1. Nb-Ru-Ni compound Nb3Ru5Ni4 in Pmmm, biaxially strained by -2% in the (100) plane: HISS mean atomic volume 12.8 Å^3/atom
2. Cu3Au-type TiPt3: rSCAN mean atomic volume 15.1 Å^3/atom [lab value: volume 14.80 Å³/atom (diffraction)]